DFT results

Calculations on an Al2GaNP2(100) slab in I-4m2 (5.5-Å-thick slab) with PBE yield a calculated smallest direct gap of 0.510 eV.

Calculations on the (010) surface plane of CdSb (cadmium antimonide) in Pbca (8.4-Å-thick slab) with PBEsol yield a calculated smallest direct gap of 0.803 eV.

With HSEsol, we obtain for the (11-20) surface plane of KHgAs (potassium mercury arsenide) in P6_3/mmc (9.0-Å-thick slab) a calculated smallest direct gap of 1.405 eV. Experimentally, bulk KHgAs (P63/mmc) has a band gap of 0.14 eV (single crystal, thermal activation fit of resistivity).

With HSE06@PBE, we obtain for Sb2SeTe2 in R3m a calculated smallest direct gap of 0.239 eV. In experiments on Sb2SeTe2 (alloy, R-3m), the band gap is 0.24 eV (300 K, infrared transmission).

With PBEsol, we obtain for an AlGa4As4Sb(100) slab in Imm2 (8.3-Å-thick slab) a calculated smallest direct gap of 0.847 eV.

Calculations on PbSnI6 (lead tin iodide) in R3 with HSE06@PBE yield a calculated smallest direct gap of 1.420 eV.

With HSE06, we obtain for a sheet of rhombohedral Sb2Se3 in R-3m (3 layers) a calculated smallest direct gap of 0.384 eV. Experiment gives bulk Sb2Se3 (phase not stated) a smallest direct gap of 1.17 eV (polycrystal, stoichiometric).

Calculations on the (010) surface plane of scotlandite (PbSO3) (8.0-Å-thick slab) with HSE06@PBE yield a calculated smallest direct gap of 3.703 eV.

With HSE06@PBE, we obtain for GeSiO4 in C2 a calculated smallest direct gap of 6.562 eV.

With PBE, we obtain for an ordered Ge0.75Sn0.25(11-20) slab in R3m (H-capped slab of thickness 4.2 Å) a calculated smallest direct gap of 1.860 eV.

With PBE0, we obtain for Al2Ga3As4Sb in Imm2 a calculated smallest direct gap of 1.786 eV.

Calculations on Ga5AlN6 in P31m with HSE06@PBE yield a calculated smallest direct gap of 3.565 eV.

With PBEsol, we obtain for the (11-20) surface of In4GaP5 in R3m (8.2 Å film) a calculated smallest direct gap of 1.374 eV. In the lab, bulk Ga0.2In0.8P (alloy, F-43m) shows a band gap of 1.54 eV (single crystal, 300 K, direct, absorption).

Calculations on cuprite Cu2O with HSE06 yield a calculated smallest direct gap of 2.128 eV. As measured, it has a band gap of 2.1 eV (cuprite).

Calculations on a sheet of Pb2SnO3 (lead tin oxide) in P2_1/m (2-layer-thick film) with rev-vdW-DF2 yield a calculated smallest direct gap of 1.790 eV.

Calculations on a Si2CN4(100) slab in Aea2 (5.5-Å-thick slab) with PBEsol yield a calculated smallest direct gap of 3.650 eV.

With HSE06@PBE, we obtain for Ga2In2S3Te in Cm a calculated smallest direct gap of 1.341 eV.

With HSE06, we obtain for an α-InCuSe2(110) slab (4.1-Å-thick slab) a calculated smallest direct gap of 2.260 eV. As measured, bulk InCuSe2 (I-42d) has a band gap of 1.04 eV (298 K).

With revPBE+D3(BJ), we obtain for the (11-20) surface plane of LiCuS (lithium copper sulfide) in P6_3/mmc (3.9-Å-thick slab) a calculated smallest direct gap of 2.361 eV.

Calculations on SnO2 (tin oxide) in I-42d with HSE06@PBE yield a calculated smallest direct gap of 3.786 eV. When SnO2 (P42/mnm) is measured, the band gap is 3.5 eV (n-type electrode).

Calculations on a ZnCdPF(11-20) slab in P-6m2 (4.0-Å-thick slab) with LDA yield a calculated smallest direct gap of 2.363 eV.

With PBE, we obtain for a wurtzite InP(11-20) slab (4.2-Å-thick slab) a calculated smallest direct gap of 2.054 eV. In experiments on InP (P63mc), the band gap is 1.42 eV (nanostructure, 300 K, photoluminescence).

Calculations on an ordered Si0.5Ge0.5(100) slab in Pmma (H-capped slab of thickness 7.9 Å) with HSE06@PBE yield a calculated smallest direct gap of 1.891 eV.

With LDA, we obtain for a sheet of ordered W0.5Mo0.5O2 in Cm (2-layer-thick film) a calculated smallest direct gap of 1.495 eV.

Calculations on a Si-III(001) slab (H-capped slab of thickness 13.3 Å) with HSE06 yield a calculated smallest direct gap of 0.534 eV. In the lab, bulk Si (Ia-3) shows a band gap of 0.03 eV (far-infrared transmission).

With r²SCAN, we obtain for the (100) surface plane of CdZn2Te3 (cadmium zinc telluride) in I-4m2 (8.8-Å-thick slab) a calculated smallest direct gap of 2.062 eV.

Calculations on an ordered SnS0.5Se0.5(100) slab in Pmn2_1 (4.1-Å-thick slab) with HSE06 yield a calculated smallest direct gap of 1.603 eV.

Calculations on the (11-20) surface of Sn2STe in R-3m (4.3 Å film) with HSE06 yield a calculated smallest direct gap of 1.852 eV.

With HSE06, we obtain for anatase TiO2 a calculated smallest direct gap of 3.911 eV. In the lab, it shows a smallest direct gap of 3.5 eV (anatase).

With PBEsol, we obtain for a GaCuSeTe(010) slab in Cc (8.2-Å-thick slab) a calculated smallest direct gap of 1.146 eV. Experimentally, GaCuSeTe (I-42d) has a band gap of 1.4 eV (film, optical transmittance and reflectance).

With HSE06@PBE, we obtain for a sheet of BN in P-6m2 (3-layer-thick film) a calculated smallest direct gap of 5.934 eV. Experimentally, BN (hexagonal (h-BN), P63/mmc) has a smallest direct gap of 6.45 eV (film, doped, 300 K, photocurrent excitation spectroscopy).

With HSE06@PBE, we obtain for ordered In0.5Ga0.5P in P3m1 a calculated smallest direct gap of 1.352 eV. When In0.5Ga0.5P (alloy, F-43m) is measured, the band gap is 1.98 eV.